Q: What does PBE give for LaLu3O6 in P3m1?
A: The harmonic average of the effective mass of holes over crystal directions is 1.256 m0.

Q: What does revPBE give for ZrGeO4 in Cmmm?
A: The harmonic average of the effective mass of holes over crystal directions is 1.802 m0.

Q: What does optB86b-vdW+U give for normal spinel manganese gallate (remark: doubtful)?
A: The harmonic average of the effective mass of holes over crystal directions is 1.330 m0.

Task: estimate the PBEsol result for cesium strontium bromide in Pnma (-0.75% uniaxial strain along [010]) (remark: doubtful).
Answer: harmonic average of the effective mass of holes over crystal directions 6.630 m0

Task: estimate the r2SCAN result for β-Si3N4 in P63/m.
Answer: harmonic average of the effective mass of holes over crystal directions 0.997 m0

Task: estimate the PBE result for PbSrHf2O6 in Amm2 (remark: doubtful).
Answer: harmonic average of the effective mass of holes over crystal directions 1.529 m0

Task: estimate the PBEsol result for Ga2LuAlO6 in R3.
Answer: harmonic average of the effective mass of holes over crystal directions 2.342 m0

Q: What does vdW-DF-cx give for Na3LiS4 in P-3m1 (-1.2% biaxial strain in the (0001) plane)?
A: The harmonic average of the effective mass of holes over crystal directions is 1.452 m0.

Q: What does r2SCAN give for Sr2PbSnO6 in I4/m (remark: doubtful)?
A: The harmonic average of the effective mass of holes over crystal directions is 2.349 m0.

Task: estimate the PBEsol result for CaMgBiF in P4/nmm.
Answer: harmonic average of the effective mass of holes over crystal directions 0.367 m0, G_Hill 22.32 GPa, Hill Young's modulus E_H 57.56 GPa, c11 85.45 GPa and c12 24.78 GPa

Task: estimate the vdW-DF result for MgZn5O6 in P3m1 (remark: doubtful: the differences between the cells may be largely numerical noise or rounding).
Answer: harmonic average of the effective mass of holes over crystal directions 0.714 m0

Task: estimate the PBEsol result for ScSi2TaO8 in I-4m2 (+0.75% biaxial strain in the (110) plane) (remark: doubtful).
Answer: harmonic average of the effective mass of holes over crystal directions 2.435 m0

Task: estimate the mBJ result for ZnCd3Se4 in P-43m.
Answer: harmonic average of the effective mass of holes over crystal directions 0.414 m0

Q: What does r2SCAN give for YScGa4N6 in Cm?
A: The harmonic average of the effective mass of holes over crystal directions is 1.408 m0.

Q: What does PBE give for magnesium antimonate in Cmmm (remark: doubtful: the gap is so narrow that the bands may be inverted)?
A: The harmonic average of the effective mass of holes over crystal directions is 2.753 m0.

Task: estimate the rev-vdW-DF2 result for Ge2BiAsTe5 in P3m1 (remark: doubtful: the gap is so narrow that the bands may be inverted).
Answer: harmonic average of the effective mass of holes over crystal directions 0.059 m0

Task: estimate the RPBE result for InAl3O6 in Cm.
Answer: harmonic average of the effective mass of holes over crystal directions 2.901 m0

Q: What does PBE+D3 give for Al2SeS in P-6m2?
A: The harmonic average of the effective mass of holes over crystal directions is 0.504 m0.

Task: estimate the optB88-vdW result for layered lithium niobite (-2% biaxial strain in the (11-20) plane).
Answer: harmonic average of the effective mass of holes over crystal directions 0.628 m0

Q: What does r2SCAN give for AgMg2GaSe4 in Pmn21 (+2.4% biaxial strain in the (010) plane)?
A: The harmonic average of the effective mass of holes over crystal directions is 0.574 m0, the strain energy E_s is 7.135 meV atom⁻¹ and the average in-plane stress (σ_xx + σ_yy)/2 (tensile > 0) is 1.880 GPa.

Q: What does LDA give for Cs2CdSeSO6 in R3m (at 1.5 GPa) (remark: doubtful)?
A: The harmonic average of the effective mass of holes over crystal directions is 2.994 m0.

Task: estimate the PBEsol result for KLaTi2O6 in Amm2 (+3.6% shear strain between [001] and [100]) (remark: doubtful).
Answer: harmonic average of the effective mass of holes over crystal directions 1.266 m0

Q: What does LDA give for SrCaTiSnO6 in I-4 (-0.5% biaxial strain in the (100) plane) (remark: doubtful)?
A: The harmonic average of the effective mass of holes over crystal directions is 2.101 m0.

Task: estimate the PBE result for RbLaZr2O6 in Amm2.
Answer: harmonic average of the effective mass of holes over crystal directions 1.436 m0

Q: What does PBEsol give for calcium nitride hydride in P-6m2 (at 6 GPa)?
A: The harmonic average of the effective mass of holes over crystal directions is 1.325 m0.

Q: What does r2SCAN give for CdHgZn2S4 in P3m1 (-3% biaxial strain in the (0001) plane)?
A: The harmonic average of the effective mass of holes over crystal directions is 0.370 m0.

Q: What does PBE give for Cs3TiF7 in P4/mbm (-2.4% biaxial strain in the (001) plane) (remark: doubtful)?
A: The harmonic average of the effective mass of holes over crystal directions is 3.026 m0.

Task: estimate the LDA result for Rh2O3(II)-type indium oxide (+1.5% biaxial strain in the (001) plane, other dimensions held) (remark: doubtful).
Answer: harmonic average of the effective mass of holes over crystal directions 2.425 m0

Task: estimate the PBEsol result for zinc-blende indium phosphide.
Answer: harmonic average of the effective mass of holes over crystal directions 0.111 m0
When it is measured, the hole mass is 0.42 m_e (density-of-states).

Q: What does r2SCAN+rVV10 give for Y3Sc2In3N8 in Cm?
A: The harmonic average of the effective mass of holes over crystal directions is 0.558 m0.

Task: estimate the LDA result for cubic CsPbBr3 in Pm-3m (+1.5% biaxial strain in the (001) plane, other dimensions held).
Answer: harmonic average of the effective mass of holes over crystal directions 0.122 m0 and average in-plane stress (σ_xx + σ_yy)/2 (tensile > 0) 0.939 GPa
Measurements on unstrained CsPbBr3 (Pnma) find a hole mass of 0.24 m_e (single crystal, angle-resolved photoelectron spectroscopy).

Task: estimate the LDA result for GaBP2 in P-6m2 (remark: doubtful).
Answer: harmonic average of the effective mass of holes over crystal directions 0.511 m0